| Crystal | Space group | Case | Theory | Remark | Result | expt. |
|---|---|---|---|---|---|---|
| huntite-type GdFe3(BO3)4 | - | - | r²SCAN | - | bulk modulus K 181 GPa | - |
| NaBa4Sb3O12 | Im-3m | - | revPBE | - | cell volume per atom 15.2 Å^3/atom | volume = 14.18 Å³/atom (298 K, diffraction) |
| chalcopyrite ZnSiAs2 | I-42d | - | HSEsol | - | ε∞ 10.3 | electronic permittivity = 10.308 (in the basal plane) |
| Heusler Ru2MnGe | - | - | HSEsol | - | cell volume per atom 13.0 Å^3/atom | - |
| fluorite TbO2 | - | 4f electrons in the valence | HSE06 | - | a-axis lattice constant 5.217 angstrom | a = 5.21 Å (CaF2 type (C1)) |
| Ni | Fm-3m | - | AM05 | - | longitudinal acoustic velocity (vL) 6.34 km/s; shear wave velocity 3.43 km/s; Debye temperature 517 K | longitudinal speed of sound = 5630 m/s (from measured elastic properties), transverse speed of sound = 3.016 km/s (298 K, quasi-isotropic), Debye temperature = 450 K (calorimetric, low-temperature limit) |
| Li2 O1 | Fm-3m | - | r²SCAN | - | cell volume per atom 8.0 Å^3/atom | volume = 8.18 Å³/atom (diffraction) |
| As1 Cs3 | P63cm | on the r2SCAN+rVV10 structure | DD-RSH-CAM with spin-orbit coupling | - | calculated band gap 0.93 eV | - |
| Cr2 O3 | R-3c | - | LDA | - | ε∞ 16.1 | electronic permittivity = 6.5 (from n squared) |
| O5 P1 Ti1 Tl1 | Pna21 | - | revPBE+D3 | D3 may have made this false; of the electrons alone, at long wavelengths | index of refraction (n) 2.11; refractive index anisotropy (Δn) 0.0764 | - |
| I1 K1 | Fm-3m | - | r2SCAN+rVV10 | - | bulk modulus K 14 GPa | bulk modulus = 11.7 GPa (rocksalt, 293 K) |
| 1T-VSe2 | - | - | rVV10 | - | cell volume per atom 20.9 Å^3/atom | - |
| In1 La4 S9 Sb1 | P41212 | on the r2SCAN structure | r2SCAN0 | - | calculated band gap 4.15 eV | optical gap = 2.07 eV |
| rhombohedral Bi2Te3 | R-3m | - | vdW-DF3-opt2 | - | isotropic shear modulus 19.1 GPa; tensile modulus (isotropic) 47.3 GPa; ν (polycrystalline) 0.239; elastic constant C11 66.6 GPa; elastic constant C12 17.0 GPa; elastic constant C13 20.2 GPa | shear modulus = 18 GPa (polycrystal, 300 K, resonant ultrasound), Young's modulus = 47 GPa (polycrystal, 300 K, resonant ultrasound), C11 = 68.5 GPa (280 K, ultrasound), C12 = 21.77 GPa (single crystal, 300 K), C13 = 27 GPa (280 K, ultrasound) |
| pyrope garnet Mg3Al2Si3O12 | - | - | r2SCAN+D3 | the highest polar mode's | TO phonon wavenumber at the Brillouin zone centre 986 cm^-1 | - |
| zircon-type BiVO4 | - | - | vdW-DF-cx | - | isotropic shear modulus 36.1 GPa; tensile modulus (isotropic) 98.5 GPa; ν (polycrystalline) 0.363; elastic constant C11 201 GPa; elastic constant C12 43.3 GPa; elastic constant C13 86.9 GPa | - |
| YAG (Y3Al5O12) | - | - | RPBE | - | isotropic shear modulus 97.8 GPa; tensile modulus (isotropic) 243 GPa; ν (polycrystalline) 0.242; elastic constant C11 280 GPa; elastic constant C12 95.0 GPa; elastic constant C13 95.0 GPa | shear modulus = 114 GPa (single crystal, 295 K, from measured single-crystal elastic constants), Young's modulus = 280 GPa (garnet, 300 K), Poisson's ratio = 0.25 (garnet, single crystal, laser rod material), C11 = 334 GPa (garnet, single crystal, 300 K), C12 = 110.7 GPa (ultrasonic velocities) |
| clathrate-I Ba4Cu3Ge20 | - | - | r²SCAN | - | a-axis lattice constant 10.687 angstrom | a = 10.676 Å (diffraction) |
| B2 ScRu | Pm-3m | - | GGA-PBE | - | a-axis lattice constant 3.211 angstrom | a = 3.203 Å (experimental lattice constant quoted from earlier work) |
| 1T-GeI2 | - | - | PBE+D3 | - | E_form -0.34 eV per atom | formation enthalpy = -77.83 kJ/mol, or -0.2689 eV/atom (powder, 298 K, solution calorimetry) |
| O5 Sb2 | C2/c | - | BEEF-vdW | - | E_form -1.18 eV per atom | formation enthalpy = -971.9 kJ/mol (298 K, Barin thermochemical tables) |
| B6 Yb1 | Pm-3m | - | RPBE | - | net spin moment 0.00 μB per atom | - |
| In1 K1 O6 Te2 | Pnma | - | r2SCAN+D3 | - | E_form -1.53 eV per atom | - |
| Bi1 Cl1 Te1 | P63mc | - | HSE06+D3 | - | calculated smallest direct gap 1.71 eV | band gap = 0.7 eV (polar hexagonal layered, optical spectroscopy) |
| celestine (SrSO4) | Pnma | - | LDA | - | cell volume per atom 12.1 Å^3/atom | volume = 12.83 Å³/atom (diffraction) |
| perovskite SmScO3 | - | - | BLYP | - | elastic constant C33 270 GPa; elastic constant C44 78.7 GPa; elastic constant C66 95.6 GPa | - |
| Mg1 O5 Te2 | Pbcn | - | r2SCAN+D3 | - | E_form -1.64 eV per atom | - |
| chrysoberyl (BeAl2O4) | - | - | GGA-PBEsol | - | elastic constant C33 498 GPa; elastic constant C44 139 GPa; elastic constant C66 139 GPa | - |
| alpha-MoO3 | Pnma | - | HSE06 | it relaxed far from the starting structure | calculated band gap 3.50 eV | optical gap = 3.05 eV (direct edge, optical spectra) |
| GdAlO3 perovskite | Pnma | - | LDA | - | isotropic shear modulus 121 GPa; tensile modulus (isotropic) 305 GPa; ν (polycrystalline) 0.259; elastic constant C11 305 GPa; elastic constant C12 130 GPa; elastic constant C13 138 GPa | shear modulus = 120 GPa (perovskite, isotropic aggregate value) |
| KYbW2O8 | C2/c | - | GGA-PBE | - | E_form -2.41 eV per atom | - |
| pseudobrookite MgTi2O5 | - | - | PET-OMat (a learned potential that was trained on PBE), at its own relaxed structure and not DFT's | - | E_form -2.99 eV per atom | formation enthalpy = -2509 kJ/mol (298 K, NIST-JANAF thermochemical tables) |